First-principles data

The (10-11) surface of BaZnMnF6 (space group P312, no. 149) (F termination above F and Zn, from the bulk band edges) was studied in hybrid DFT (HSE06), where its EA equals 2.0 eV.

The (010) surface of CaLaCuSe2S (space group Cmcm, no. 63) (Ca termination above 2 Se, from the bulk band edges) was studied in hybrid DFT (HSE06), where its EA equals 2.5 eV.

Within hybrid DFT (HSE06), the (10-14) surface of SnGeTe2 (space group R-3m, no. 166) (SnGeTe2 termination above SnGeTe2, from the bulk band edges) is found to have an EA of 3.7 eV.

Within hybrid DFT (HSE06), the (110) surface of AgHg2BS4 (space group Pmn21) (ending in BS over S, from the bulk band edges) is found to have an EA of 4.7 eV.

Within hybrid DFT (HSE06), the (0001) surface of Ca6GaN5 (space group P6_3/mcm, no. 193) (a half-occupied layer of Ca termination above GaN3, from the bulk band edges) (remark: The ionisation energy lies outside the usual range, so it may be wrong) is found to have an EA of 0.4 eV.

The (001) surface of Ba2SiP2 (space group P2_1/c, no. 14) (Si termination above Ba, from the bulk band edges) was studied in hybrid DFT (HSE06), where its EA equals 2.2 eV.

Within DFT (r2SCAN), the (001) surface of Rb2HgO2 (space group I4/mmm, no. 139) (Rb termination above O, from the bulk band edges) is found to have an EA of 0.4 eV.

Within hybrid DFT (HSE06), the (100) surface of Ba3MoO6 (space group C2/m, no. 12) (2 O termination above BaMo, from the bulk band edges) is found to have an EA of 2.6 eV.

The (010) surface of triclinic La2W2O9 (W termination above 2 O, from the bulk band edges) was studied in hybrid DFT (HSE06), where its EA equals 3.8 eV.

Within DFT (r2SCAN), the (100) surface of cubic spinel zinc gallate (a half-occupied layer of Zn termination above 2 O, from the bulk band edges) is found to have an EA of 3.6 eV.

The (11-20) surface of stillwellite-type BaBAsO5 (2 O termination above 2 O, Ba2As2, 2 O, B (out of BaBAs), O, 2 O, a half-occupied layer of O and 2 B, from the bulk band edges) was studied in DFT (r2SCAN), where its EA equals 2.6 eV.

The (001) surface of Mg5TeSe4 (space group I-4m2) (ending in half a plane of Mg over Se, Mg, Se, Mg, Se, Mg and Se, from the bulk band edges) was studied in hybrid DFT (HSE06), where its EA equals 3.0 eV.

The (110) surface of skutterudite CeRu4P12 (P termination above 2 P, from the bulk band edges) was studied in DFT (r2SCAN), where its EA equals 4.5 eV.

Within r²SCAN+rVV10, the (100) surface of Tl2CdGeTe4 (space group I-42m, no. 121) (2 Te termination above Tl2CdGe, from the bulk band edges) is found to have an EA of 4.8 eV.

The (001) surface of Mg6Sn2Ge (space group Immm, no. 71) (Mg2Sn termination above Mg2Ge, from the bulk band edges) was studied in hybrid DFT (HSE06), where its EA equals 3.7 eV.

Within DFT (r2SCAN), the (011) surface of orthorhombic yttrium tungstate (space group Pbcn, no. 60) (2 O (out of 3 O) termination above W (out of WO), O (out of WO), O, O, O, O, O (out of 3 O), O, Y2W2, 6 O, Y2W2, O, 3 O, O, O, O, O, WO, WO, O, O, O, O, 3 O and O, from the bulk band edges) is found to have an EA of 3.5 eV.

Within DFT (r2SCAN), the (001) surface of CoGe (space group Pnma) (ending in Ge over Co, from the bulk band edges) is found to have an EA of 4.5 eV.

In experiments on WO3 (P21/c), the electron affinity is 6.4 eV. Within DFT (r2SCAN), the (001) surface of triclinic tungsten(VI) oxide (space group P-1, no. 2) (O termination above WO2, from the bulk band edges) is found to have an EA of 6.2 eV.

Within DFT (r2SCAN), the (001) surface of Ruddlesden-Popper Ba2ZrO4 (space group I4/mmm) (ending in O over Ba, from the bulk band edges) is found to have an EA of 0.3 eV.

Within hybrid DFT (HSE06), the (100) surface of Tl2AlF5 (space group Cmcm, no. 63) (a half-occupied layer of Tl termination above F, from the bulk band edges) is found to have an EA of 1.7 eV.

The (001) surface of CaBiCuSe3 (space group P21/m) (ending in Se over BiSe, from the bulk band edges) was studied in hybrid DFT (HSE06), where its EA equals 3.7 eV.

The (01-12) surface of AlAsO4 (space group P3121) (ending in O over O, from the bulk band edges) was studied in DFT (r2SCAN), where its EA equals 3.5 eV.

Within hybrid DFT (HSE06), the (110) surface of tetragonal strontium hafnate (space group I4/mcm, no. 140) (Sr2O2 termination above O, from the bulk band edges) is found to have an EA of -0.4 eV.

The (010) surface of iron diboride (FeB2) (space group Pnma, no. 62) (B termination above Fe, from the bulk band edges) was studied in hybrid DFT (HSE06), where its EA equals 4.9 eV.

The (10-14) surface of BaTa2V2O11 (space group R-3m, no. 166) (a half-occupied layer of Ta2O6 termination above V, from the bulk band edges) was studied in DFT (r2SCAN), where its EA equals 5.2 eV.

The (110) surface of Cu2HgSiTe2Se2 (space group C2, no. 5) (a half-occupied layer of Hg termination above Se, from the bulk band edges) was studied in hybrid DFT (HSE06), where its EA equals 4.1 eV.

The (201) surface of Pr3SbO7 (space group Cmcm, no. 63) (O (out of PrO2) termination above O (out of PrO2), PrSbO (out of PrSbO2) and PrO2, from the bulk band edges) was studied in hybrid DFT (HSE06) (remark: 4f levels left out), where its EA equals 3.0 eV.

Experimentally, GeS (Pnma) has an electron affinity of 4.11 eV (photoemission ionisation energy minus band gap). The (001) surface of orthorhombic germanium monosulfide (space group Pnma, no. 62) (S termination above Ge, from the bulk band edges) was studied in r²SCAN+rVV10, where its EA equals 4.3 eV.

The (001) surface of ZnSnSb2 (space group I-42d) (ending in half a plane of Sb over ZnSn, from the bulk band edges) was studied in r²SCAN+rVV10, where its EA equals 4.4 eV.

Within DFT (r2SCAN), the (11-1) surface of AgGaSeS (space group Cc, no. 9) (Ag termination above S, from the bulk band edges) is found to have an EA of 4.5 eV.

Within hybrid DFT (HSE06), the (010) surface of C2H10AlB5N2O10 (space group Pc, no. 7) (H (out of OH) termination above O (out of OH) and H, from the bulk band edges) is found to have an EA of 1.2 eV.

Within hybrid DFT (HSE06), the (010) surface of CaAgF3 (space group Pnma, no. 62) (a half-occupied layer of AgF termination above F, from the bulk band edges) is found to have an EA of 3.6 eV.